Computed values

PET-MAD-S 1.6 (machine-learned potential) predicts that Hg4ZnS4Te (space group Imm2, orthorhombic) has a shear modulus (Hill average) of 14.10 GPa, a Young's modulus (Hill average) of 38.94 GPa, a Poisson's ratio (Hill average) of 0.381, a longitudinal speed of sound in a polycrystal of 3.214 km/s, a transverse speed of sound in a polycrystal of 1.410 km/s and an elastic Debye temperature of 159.4 K. MACE-MPA-0 (machine-learned potential) gives Fe3Pt6Mn2Ni (space group C2/m, monoclinic) (remark: not the ground state) a shear modulus (Hill average) of 74.86 GPa, a Young's modulus (Hill average) of 198.6 GPa, a highest zone-centre vibration of the computed cell of 233.9 cm⁻¹, an energy of mixing from FePt2Ni and FePt2Mn in the Cmmm structure of -17.17 meV/atom, a Poisson's ratio (Hill average) of 0.327 and a longitudinal speed of sound in a polycrystal of 4.456 km/s. PBEsol predicts that Sr2ZnSe2F2 (space group P-4m2, tetragonal) has a shear modulus (Hill average) of 32.66 GPa, a Young's modulus (Hill average) of 82.58 GPa, an elastic constant C11 of 118.5 GPa, an elastic constant C12 of 25.27 GPa and an elastic constant C13 of 41.65 GPa. PET-MAD-S 1.6 (machine-learned potential) predicts that V6MoRh (space group Cmmm, orthorhombic) has a shear modulus (Hill average) of 61.39 GPa, a Young's modulus (Hill average) of 164.9 GPa, a Poisson's ratio (Hill average) of 0.344, a longitudinal speed of sound in a polycrystal of 5.774 km/s, a transverse speed of sound in a polycrystal of 2.818 km/s and an elastic Debye temperature of 395.4 K. Experimentally, Te (A8, P3121) has a shear modulus of 16.7 GPa. Experimentally, Te (P3121) has a Young's modulus of 41.2 GPa (291 K). Experimentally, Te (P3221) has a transverse speed of sound of 1.41 km/s (polycrystal, 98% dense, ultrasonic pulse-echo). Experimentally, Te (hexagonal, P3121) has a Poisson's ratio of 0.33 and a longitudinal speed of sound of 2610 m/s, or 2.61 km/s (293 K). PBEsol predicts that Te (space group R-3, rhombohedral) has a shear modulus (Hill average) of 17.13 GPa, a Young's modulus (Hill average) of 42.25 GPa, an energy relative to the P3121 structure of 32.13 meV/atom, a Poisson's ratio (Hill average) of 0.233, a longitudinal speed of sound in a polycrystal of 2.765 km/s and a transverse speed of sound in a polycrystal of 1.631 km/s. MACE-MPA-0+D3(BJ) (machine-learned potential) gives Al3As2P (space group Imm2, orthorhombic) a shear modulus (Hill average) of 38.04 GPa, a Young's modulus (Hill average) of 100.6 GPa, a Poisson's ratio (Hill average) of 0.322, a Vickers hardness (empirical estimate) of 5.744 GPa, a longitudinal speed of sound in a polycrystal of 6.608 km/s and a transverse speed of sound in a polycrystal of 3.386 km/s. PBEsol gives Ba2TiPtO6 (space group Fm-3m) a shear modulus (Hill average) of 95.94 GPa, a Young's modulus (Hill average) of 244.7 GPa, an elastic constant C11 of 314.6 GPa, an elastic constant C12 of 115.1 GPa and an elastic constant C44 of 93.49 GPa. PET-OMAD-S (machine-learned potential) gives In2BP3 (space group I-4m2, tetragonal) a shear modulus (Hill average) of 37.19 GPa, a Young's modulus (Hill average) of 97.42 GPa, an elastic constant C11 of 138.7 GPa, an elastic constant C12 of 42.99 GPa, an elastic constant C13 of 64.37 GPa and an elastic constant C33 of 151.7 GPa. SevenNet-0 (machine-learned potential) gives Ir2RhZn (space group I-4m2, tetragonal) a shear modulus (Hill average) of 45.67 GPa, a Young's modulus (Hill average) of 129.0 GPa, an elastic constant C11 of 281.3 GPa, an elastic constant C12 of 214.6 GPa, an elastic constant C13 of 238.9 GPa and an elastic constant C33 of 273.7 GPa. PET-OMAD-S (machine-learned potential) gives AgPO3 (space group C2/m, monoclinic) (remark: doubtful: the cell is unstable against strain in DFT) a shear modulus (Hill average) of 65.55 GPa, a Young's modulus (Hill average) of 168.8 GPa, a Poisson's ratio (Hill average) of 0.287, a longitudinal speed of sound in a polycrystal of 6.213 km/s, a transverse speed of sound in a polycrystal of 3.394 km/s and an elastic Debye temperature of 508.2 K. When CaZrO3 (Pnma) is measured, the Young's modulus is 180 GPa (ceramic). rigid-ion Morse (force field) gives CaZrO3 (space group R3c, rhombohedral) a shear modulus (Hill average) of 87.66 GPa, a Young's modulus (Hill average) of 227.0 GPa, an elastic constant C11 of 314.6 GPa, an elastic constant C12 of 138.1 GPa, an elastic constant C13 of 137.2 GPa and an elastic constant C33 of 227.4 GPa. PET-OMAD-S (machine-learned potential) predicts that Co2AlSi2 (space group P-3m1, trigonal) has a shear modulus (Hill average) of 103.7 GPa, a Young's modulus (Hill average) of 260.7 GPa, an elastic constant C11 of 314.0 GPa, an elastic constant C12 of 89.37 GPa, an elastic constant C13 of 101.6 GPa and an elastic constant C33 of 410.8 GPa. PBEsol gives LaScO2 (space group R-3m) a shear modulus (Hill average) of 44.01 GPa, a Young's modulus (Hill average) of 116.1 GPa, an elastic constant C11 of 152.8 GPa, an elastic constant C12 of 64.21 GPa, an elastic constant C13 of 81.14 GPa and an elastic constant C33 of 223.6 GPa. MACE-MPA-0 (machine-learned potential) predicts that BaSnS3 (space group R-3c) has a shear modulus (Hill average) of 13.70 GPa, a Young's modulus (Hill average) of 37.63 GPa, an elastic constant C11 of 69.78 GPa, an elastic constant C12 of 49.53 GPa, an elastic constant C13 of 33.81 GPa and an elastic constant C33 of 73.98 GPa. PET-OMAD-S (machine-learned potential) gives Sr5CaAs4P2 (space group Amm2, orthorhombic) a shear modulus (Hill average) of 25.49 GPa, a Young's modulus (Hill average) of 64.13 GPa, a highest zone-centre vibration of the computed cell of 375.2 cm⁻¹, an energy of mixing from Ca3As2P and Sr3As2P in the P-62m structure of 5.193 meV/atom, a Poisson's ratio (Hill average) of 0.258 and a longitudinal speed of sound in a polycrystal of 4.362 km/s. PET-OMat-S (machine-learned potential) gives TaIr2B4 (space group Immm, orthorhombic) a shear modulus (Hill average) of 125.1 GPa, a Young's modulus (Hill average) of 330.7 GPa, a Poisson's ratio (Hill average) of 0.322, a longitudinal speed of sound in a polycrystal of 5.703 km/s, a transverse speed of sound in a polycrystal of 2.920 km/s and an elastic Debye temperature of 454.4 K.